First-principles data

DFT (PBEsol) gives Ni5Co4FeMn2 (space group Pmm2, #25) ((001) biaxial strain, ε = -1.5%) a length of lattice vector a of 3.435 Å, a lattice parameter b of 3.460 Å, a lattice parameter c of 10.51 Å, a D_calc of 9.243 g/cm^3, an average nearest-neighbour interatomic distance of 2.434 Å and a shortest Ni–X distance (X in the first shell) of 2.432 Å.
DFT (r2SCAN) predicts that Mg6Te5Se (space group C2/m) has a length of lattice vector a of 7.197 Å, a lattice parameter b of 12.47 Å, a lattice parameter c of 7.190 Å, a D_calc of 4.711 g/cm^3, an average nearest-neighbour interatomic distance of 2.866 Å and a lattice angle β of the conventional cell of 109.5 degrees.
DFT (r2SCAN) predicts that Pb4Zn2Se3Te3 (space group C2/m) (at 6 GPa) has a length of lattice vector a of 18.13 Å, a lattice parameter b of 4.134 Å, a lattice parameter c of 8.448 Å, a D_calc of 8.469 g/cm^3, an average nearest-neighbour interatomic distance of 2.831 Å and a shortest Pb–X distance (X in the first shell) of 2.908 Å.
DFT (r2SCAN) predicts that BiSr2SbO2S3 (space group P1, #1) has a length of lattice vector a of 3.942 Å, a lattice parameter b of 6.827 Å, a lattice parameter c of 8.170 Å, a D_calc of 5.212 g/cm^3 and an average nearest-neighbour interatomic distance of 2.365 Å.
DFT (PBEsol) gives CuUKS3 (space group Cmcm, #63) (under uniaxial strain of +0.5% in the [001] direction) a length of lattice vector a of 3.878 Å, a lattice parameter b of 13.86 Å, a lattice parameter c of 10.16 Å, a D_calc of 5.316 g/cm^3, an average nearest-neighbour interatomic distance of 2.505 Å and a shortest Cu–X distance (X in the first shell) of 2.280 Å. Experiment gives CuUKS3 (Cmcm) a = 3.971, b = 13.894, c = 10.29 Å (293 K, diffraction, on the paper's own axes).
rVV10 gives C26H17F2NO4 (space group P-1, #2) a length of lattice vector a of 9.191 Å, a lattice parameter b of 9.338 Å, a lattice parameter c of 12.13 Å, a D_calc of 1.526 g/cm^3 and an average nearest-neighbour interatomic distance of 1.177 Å. As measured, C26H17F2NO4 (P-1) has a = 9.309, b = 9.593, c = 12.074 Å (single crystal, 173 K, single-crystal X-ray diffraction, on the paper's own axes).
DFT (r2SCAN) predicts that Pt2LaSrP2 (space group P-3m1, #164) ((0001) biaxial strain, ε = +2%) has a length of lattice vector a of 4.254 Å, a lattice parameter c of 8.491 Å, a D_calc of 8.468 g/cm^3, an average nearest-neighbour interatomic distance of 2.718 Å, a shortest Sr–X distance (X in the first shell) of 3.289 Å and a longest Sr bond length in the first coordination shell of 3.302 Å.
DFT (r2SCAN) gives InTlHf2Sc4 (space group P4/mmm, #123) ((001) biaxial strain, ε = +1.5%) a length of lattice vector a of 3.357 Å, a lattice parameter c of 32.78 Å, a D_calc of 7.695 g/cm^3, an average nearest-neighbour interatomic distance of 3.124 Å, a shortest Hf–X distance (X in the first shell) of 3.157 Å and a longest Hf bond length in the first coordination shell of 3.357 Å.
rev-vdW-DF2 gives GeH4 (space group P2_12_12_1, #19) a length of lattice vector a of 4.526 Å, a lattice parameter b of 7.337 Å, a lattice parameter c of 8.113 Å, a D_calc of 1.890 g/cm^3, an average nearest-neighbour interatomic distance of 1.535 Å and a shortest Ge nearest-neighbor distance of 1.534 Å. Experiment gives it a = 4.539 Å (5 K, neutron powder diffraction, on the paper's own axes).
DFT (r2SCAN) predicts that Bi2AuPt (space group P-3m1, #164) has a length of lattice vector a of 4.497 Å, a lattice parameter c of 5.605 Å, a D_calc of 13.70 g/cm^3 and an average nearest-neighbour interatomic distance of 2.838 Å.
DFT (r2SCAN) predicts that ordered Zr0.5Ti0.5N (space group C2/m, #12) (under uniaxial strain of -4.5% in the [100] direction) has a length of lattice vector a of 9.917 Å, a lattice parameter b of 3.175 Å, a lattice parameter c of 5.509 Å, a D_calc of 6.493 g/cm^3, an average nearest-neighbour interatomic distance of 2.153 Å and a shortest Ti–X distance (X in the first shell) of 2.122 Å.
DFT (r2SCAN) predicts that WHfO5 (space group Pm, #6) ((001) biaxial strain, ε = -1%) has a length of lattice vector a of 6.341 Å, a lattice parameter b of 3.737 Å, a lattice parameter c of 7.464 Å, a D_calc of 8.306 g/cm^3, an average nearest-neighbour interatomic distance of 1.885 Å and a shortest Hf–X distance (X in the first shell) of 1.938 Å.
DFT (PBEsol) gives RhCo2Ni8 (space group C2/m) (-0.8% biaxial strain in the (010) plane) a length of lattice vector a of 12.55 Å, a lattice parameter b of 3.521 Å, a lattice parameter c of 5.489 Å, a D_calc of 9.788 g/cm^3, an average nearest-neighbour interatomic distance of 2.418 Å and a shortest Ni–X distance (X in the first shell) of 2.396 Å.
hybrid DFT (HSE06) predicts that CdAl4Sb4Se (space group R3m) (-2.4% uniaxial strain along [11-20]) has a length of lattice vector a of 4.360 Å, a lattice parameter c of 53.56 Å, a D_calc of 4.516 g/cm^3, an average nearest-neighbour interatomic distance of 2.606 Å, a shortest Al–X distance (X in the first shell) of 2.411 Å and a longest Al bond length in the first coordination shell of 2.678 Å.
HSE06+D3 gives C4H20B4Cl2N2O6 (space group P-1, #2) (under uniaxial strain of +2.4% in the [010] direction) a length of lattice vector a of 5.198 Å, a lattice parameter b of 8.765 Å, a lattice parameter c of 9.181 Å, a D_calc of 1.408 g/cm^3, an average nearest-neighbour interatomic distance of 1.152 Å and a shortest H–X distance (X in the first shell) of 0.981 Å.
DFT (r2SCAN) gives B19 PtV (space group Pmma, #51) a length of lattice vector a of 4.381 Å, a lattice parameter b of 2.683 Å, a lattice parameter c of 4.781 Å, a D_calc of 14.54 g/cm^3, an average nearest-neighbour interatomic distance of 2.666 Å and a shortest V–X distance (X in the first shell) of 2.666 Å. When it is measured, a = 4.413, b = 2.693, c = 4.767 Å (X-ray powder diffraction, on the paper's own axes).
DFT (PBEsol) gives Ag8VTi5 (space group Cmmm, #65) ((001) biaxial strain, ε = +2.4%) (remark: not the ground state) a length of lattice vector a of 4.744 Å, a lattice parameter b of 21.78 Å, a lattice parameter c of 4.563 Å, a D_calc of 8.126 g/cm^3, an average nearest-neighbour interatomic distance of 2.747 Å and a shortest Ti–X distance (X in the first shell) of 2.731 Å.
DFT (PBEsol) predicts that Ni3Fe7 (space group C2/m, #12) has a length of lattice vector a of 12.81 Å, a lattice parameter b of 3.442 Å, a lattice parameter c of 4.997 Å, a D_calc of 8.706 g/cm^3, an average nearest-neighbour interatomic distance of 2.444 Å and a lattice angle β of the conventional cell of 101.0 degrees.
HSE06+D3 predicts that C4H5BrN2O (space group P-1) (-3% biaxial strain in the (001) plane) has a length of lattice vector a of 5.954 Å, a lattice parameter b of 6.831 Å, a lattice parameter c of 7.864 Å, a D_calc of 2.047 g/cm^3, an average nearest-neighbour interatomic distance of 1.224 Å and a shortest C–X distance (X in the first shell) of 1.087 Å.
hybrid DFT (HSE06) gives Co4ZnMgS8 (space group F-43m, #216) ((111) biaxial strain, ε = -2%) a length of lattice vector a of 9.577 Å, a D_calc of 4.404 g/cm^3, an average nearest-neighbour interatomic distance of 2.257 Å, a shortest S–X distance (X in the first shell) of 2.227 Å, a longest S bond length in the first coordination shell of 2.364 Å and an ε⊥ (normal to the (111) plane) of 1.366 %.
DFT (r2SCAN) gives AgAuSc (space group P4/mmm, #123) a length of lattice vector a of 3.543 Å, a lattice parameter c of 8.815 Å, a D_calc of 10.50 g/cm^3 and an average nearest-neighbour interatomic distance of 2.898 Å.
rev-vdW-DF2 predicts that AsOF (space group P2_1, #4) ((010) biaxial strain, ε = +0.5%) has a length of lattice vector a of 4.022 Å, a lattice parameter b of 4.396 Å, a lattice parameter c of 5.661 Å, a D_calc of 3.666 g/cm^3, an average nearest-neighbour interatomic distance of 1.814 Å and a shortest F–X distance (X in the first shell) of 1.824 Å.
DFT (r2SCAN) gives Zr4Mg5 (space group I4/mmm, #139) ((110) biaxial strain, ε = -1%) a length of lattice vector a of 9.815 Å, a lattice parameter c of 4.212 Å, a D_calc of 3.982 g/cm^3, an average nearest-neighbour interatomic distance of 3.073 Å, a shortest Zr–X distance (X in the first shell) of 3.057 Å and a longest Zr bond length in the first coordination shell of 3.328 Å.
r2SCAN+D3(BJ) gives C4H5N3Se (space group P-1) (at 3 GPa) a length of lattice vector a of 6.191 Å, a lattice parameter b of 6.330 Å, a lattice parameter c of 6.613 Å, a D_calc of 2.384 g/cm^3, an average nearest-neighbour interatomic distance of 1.185 Å and a shortest N–X distance (X in the first shell) of 1.029 Å.